Calculated properties

## C36 TiCo2 (space group P63/mmc)
r2SCAN results
remark: doubtful
net magnetization: 0.61 μ_B/atom

## cubic Pt3Zn7 (space group Im-3m, no. 229)
PBEsol results
DOS near E_F (about ±0.4 eV): 0.364 states/eV per atom

## cubic Zn4VN4 (space group P-43m, no. 215), at 5 GPa
PET-OMat-S (machine-learned potential) results
volume per atom: 11.6 Å³ per atom

## trigonal TiMoSe4 (space group P-3m1, no. 164), on the lattice of WMoSe4
PBE+D3(BJ) results
avg. NN distance r_NN: 2.524 angstrom
Ti-site bond length averaged over the 6 nearest neighbours: 2.523 angstrom

## tetragonal HfTi3O8 (space group P-4m2, no. 115)
PBE results
enthalpy of formation: -3.00 eV/atom

## Ni3Pd (space group Fm-3m)
PBE results
enthalpy of formation: 0.13 eV/atom

## tetragonal MnAu2 (space group I4/mmm, no. 139)
PBEsol results
DOS near E_F (about ±0.2 eV): 0.312 states/eV per atom
mean magnitude of the group velocity on the Fermi surface: 8.156 10⁵ m/s
spin polarisation in the vicinity of the Fermi level: 0.45 %
max. atomic spin moment m_s: 3.713 μB
observed: ordered moment 3.6 μB (powder, for Mn, 0 K, neutron diffraction)

## monoclinic HfTi2 (space group C2/m, no. 12), +1.2% uniaxial strain along [001]
LDA results
DOS near E_F (about ±0.2 eV): 1.159 states/eV per atom

## orthorhombic Ca2LuCoO5 (space group Ima2, no. 46)
PBE+U results
max. atomic spin moment m_s: 2.880 μB

## hexagonal Zr6AlSiC4 (space group P-6m2, no. 187)
PBE results
density: 5.761 g cm⁻³
avg. NN distance r_NN: 2.404 angstrom
lattice parameter a: 3.341 angstrom
c-axis lattice parameter: 19.40 angstrom
avg. 1NN shell distance (Zr site): 2.329 angstrom

## half-Heusler YPtBi, +0.8% uniaxial strain along [001]
MACE-MPA-0+D3(BJ) (machine-learned potential) results
elastic strain energy: 0.508 meV per atom
uniaxial stress σ (positive in tension): 0.819 GPa

## double perovskite Sr2NiTeO6 (space group C2/m, no. 12), on the lattice of Sr2ZnTeO6
PBEsol results
net magnetization: 0.20 μ_B/atom

## tetragonal LaAgHf2O6 (space group P4/mmm, no. 123), at 8 GPa
LDA (VWN) results
computed E_gap: 1.50 eV

## tetragonal Li2PbNSb (space group P4/mmm, no. 123)
PBE results
volume per atom: 18.3 Å³ per atom

## W2Se3Te (space group P-3m1)
PBE+D3(BJ) results
volume per atom: 20.9 Å³ per atom

## diamond-cubic Ge (space group Fd-3m, no. 227)
LDA results
volume per atom: 21.8 Å³ per atom
observed: volume 22.64 Å³/atom (298 K, diffraction)

## trigonal WMoS3Te (space group P3m1, no. 156)
PBE+D3(BJ) results
electron effective mass: 0.57 m₀

## orthorhombic Fe4Pt3Pd (space group Cmmm, no. 65)
PET-OMat-S (machine-learned potential) results
volume per atom: 13.9 Å³ per atom

## B20 CoSi (space group P2_13, no. 198), -2% biaxial strain in the (001) plane
PBEsol results
volume per atom: 10.3 Å³ per atom

## cubic ReRu2Si (space group Fm-3m, no. 225)
PBEsol results
enthalpy of formation: 0.13 eV/atom

## tetragonal CaBGeN (space group P4/nmm, no. 129)
PET-OMAD-S (machine-learned potential) results
remark: without LO-TO splitting
maximum zone-center phonon frequency (no LO-TO splitting): 1292 1/cm

## monoclinic TaNb3C4 (space group C2/m, no. 12), on the lattice of TaNb3N4
PBEsol results
DOS near E_F (about ±0.2 eV): 0.337 states/eV per atom

## hexagonal NbMo3S8 (space group P-6m2, no. 187)
PBE+D3(BJ) results
volume per atom: 17.6 Å³ per atom

## rhombohedral PbSiP2 (space group R3m, no. 160), -0.8% biaxial strain in the (0001) plane
HSE06 results
computed E_gap: 0.46 eV